{"compound": "hexagonal Mn3Sn", "space_group": "P63/mmc, hexagonal", "system": "+1.6% biaxial strain in the (0001) plane, other dimensions held", "method": "GGA-PBEsol", "largest atomic spin magnetic moment [Bohr magnetons]": 1.644, "strain energy E_s [meV/atom]": 8.083, "mean biaxial stress (tension positive) [GPa]": 5.886, "experiment": "unstrained Mn3Sn (P63/mmc): ordered moment = 3 μB (for Mn, by neutron diffraction)"}
{"compound": "monoclinic VBrCl", "space_group": "Cm, monoclinic", "system": "-1% uniaxial strain along [100]", "method": "optB88-vdW", "largest atomic spin magnetic moment [Bohr magnetons]": 2.714}
{"compound": "NaCaVO4", "space_group": "Cmcm", "method": "r²SCAN", "largest atomic spin magnetic moment [Bohr magnetons]": 0.000}
{"compound": "rhombohedral Ba2CrTeO6", "space_group": "R-3m, rhombohedral", "method": "PBE+U", "largest atomic spin magnetic moment [Bohr magnetons]": 2.960}